Simulation summary

Compound; Space group; Case; Theory; Result; experimental value
half-Heusler TiPtGe; F-43m; Mo substituting for Ge, 12.5% Mo; r²SCAN; "unit-cell edge length a 5.979 Å; mean dopant–neighbour distance over the 4 closest atoms 2.572 Å; change in average atomic volume 1.615 %"; -
delafossite AgGaO2; R-3m; Pd-for-Ga substitution (PdGa), 1 in 7; r²SCAN; "unit-cell edge length a 3.012 Å; c-axis lattice parameter 18.68 Å; mean dopant–neighbour distance over the 6 closest atoms 2.088 Å; change in average atomic volume 1.673 %"; -
SnSi5C6; C222; B substituting for C (next to 4 Si), 1 in 12; r²SCAN; "unit-cell edge length a 4.477 Å; unit-cell parameter b 13.57 Å; c-axis lattice parameter 4.489 Å; mean dopant–neighbour distance over the 4 closest atoms 1.973 Å; change in average atomic volume 1.999 %"; -
ordered BeSn0.5Ge0.5As2; I-4; -; r²SCAN; "unit-cell edge length a 5.515 Å; c-axis lattice parameter 11.06 Å"; -
Zr6CuTe2; P31m; Se-for-Te substitution (SeTe), 1 in 12; r²SCAN; "unit-cell edge length a 7.639 Å; c-axis lattice parameter 3.807 Å; mean dopant–neighbour distance over the 9 closest atoms 2.928 Å; change in average atomic volume -0.693 %"; -
CaMg8Pd4; C2/m; Zr substituting for Ca, 1 in 4; PBEsol; "unit-cell edge length a 10.87 Å; unit-cell parameter b 9.310 Å; c-axis lattice parameter 5.609 Å; mean dopant–neighbour distance over the 20 closest atoms 3.410 Å; change in average atomic volume -1.145 %"; -
HfS3; P21/m; -; r2SCAN+rVV10; "unit-cell edge length a 5.105 Å; unit-cell parameter b 3.596 Å; c-axis lattice parameter 8.982 Å"; a = 5.114, b = 3.608, c = 8.974 Å (monoclinic ZrSe3-type, powder XRD, on the paper's own axes)
Ti3AlC; C2/m; -; r²SCAN; "unit-cell edge length a 5.893 Å; unit-cell parameter b 5.894 Å; c-axis lattice parameter 4.167 Å"; -